At the vdW-DF2 level, Co2Mo4Ta3 in P-3m1 shows a magnetization M of 0.4 Bohr magnetons per atom.

According to LDA, BiS4Ta in C2/m has a mean atomic volume of 22 A^3/atom.

According to LDA, Cu2O4PdPt in P2/m (-3% uniaxial strain along [001]) has a calculated band gap of 0.0 eV.

At the r²SCAN level, AgIn2Ni2Pd in Amm2 shows a mean density of states in a window of roughly ±0.2 eV centred on EF of 0.470 states/eV per atom.

According to r2SCAN-L, CoFe5Ni2 in I4/mmm has a mean density of states in a window of roughly ±0.2 eV centred on EF of 0.664 states/eV per atom, a near-EF spin polarization of -44.06 % and a largest on-site spin moment of 2.685 μ_B.

At the HSE level, Zn7STe6 in I-4m2 shows a calculated band gap of 2.1 eV.

At the evGW0@r2SCAN level, HfZr2S6 in P-31m (on the lattice of HfTi2S6) shows a calculated band gap of 1.2 eV.

According to rev-vdW-DF2, Bi3O2S3 in I4/mmm has a lattice parameter along the a axis of 3.958 Å, a length of lattice vector c of 42.56 Å, a ρ_calc of 7.521 g/cm³ and an average nearest-neighbour interatomic distance of 2.423 Å. As measured, Bi3O2S3 (I4/mmm) has a = 3.967, c = 41.285 Å (diffraction).

According to r²SCAN, NbMoO5 in Amm2 (at 2 GPa) has a calculated band gap of 0.0 eV.

At the B1WC level, BiFeO6SnSr in R3 (remark: not the ground state) shows a calculated band gap of 2.7 eV.

According to GGA-PBEsol, U2Ni3Al in P63/mmc (+2.4% uniaxial strain along [11-20]) has a ⟨ε⊥⟩ of -0.728 %.

According to EV93, ScHOSe in P21/m (on the lattice of LuHOSe) has a me* of 1.30 m0.

According to HSEsol, Ba2O6SeZn in Fm-3m (-1.2% uniaxial strain along [001]) has a calculated lowest direct bandgap of 1.112 eV.

According to r²SCAN, B19 PtTi in Pmma (-1% biaxial strain in the (100) plane) has a lattice parameter along the a axis of 4.645 Å, a unit cell dimension b of 2.736 Å, a length of lattice vector c of 4.808 Å, a ρ_calc of 13.21 g/cm³, an average nearest-neighbour interatomic distance of 2.728 Å and a shortest Pt–X distance (X in the first shell) of 2.728 Å. As measured, PtTi (Pmma) has a = 4.592, b = 2.761, c = 4.838 Å (powder, on the paper's own axes).

According to r²SCAN, BiO6Ru2 in P-31m has a lattice parameter along the a axis of 5.244 Å, a length of lattice vector c of 4.752 Å, a ρ_calc of 7.440 g/cm³, an average nearest-neighbour interatomic distance of 2.002 Å, a shortest O–X distance (X in the first shell) of 1.957 Å and a longest O–neighbour distance in the first coordination sphere of 1.957 Å.

According to optB88-vdW, Ag5Hf4Zr in P4/mmm (remark: doubtful) has a mean density of states in a window of roughly ±0.2 eV centred on EF of 1.013 states/eV per atom.

At the SevenNet-0 (machine-learned potential) level, Li4NpO5 in I4/m shows an enthalpy of formation of -2.5 eV per atom.

At the AM05 level, SbTa5 in P-62m (remark: doubtful: it includes the strain energy of another functional's geometry) shows a ΔE relative to P2/m of 225.9 meV/atom.

According to r²SCAN, Cl6CrCuRb2 in P-3m1 (spins 120° spiral) has a magnetization M of 0.0 Bohr magnetons per atom.

At the r²SCAN level, C2MnMo3Sn2 in P3m1 shows a magnetization M of 0.3 Bohr magnetons per atom.

At the MACE-MPA-0 (machine-learned potential) level, As5B2Ga2In in R3m shows a bulk modulus of 67 GPa.

At the WC level, NbRu3VW in P4mm shows a mean density of states in a window of roughly ±0.2 eV centred on EF of 0.960 states/eV per atom.

At the GGA-PBEsol level, Au6CoPd in I4/mmm shows a magnetization M of 0.3 Bohr magnetons per atom.

According to GGA-PBEsol, Mo3Nb4Ni2 in P-3m1 (-2.25% uniaxial strain along [1-100]) has a mean density of states in a window of roughly ±0.2 eV centred on EF of 1.070 states/eV per atom, an E(ε) − E(0) of 4.226 meV/atom and a uniaxial tensile stress (negative in compression) of -4.033 GPa.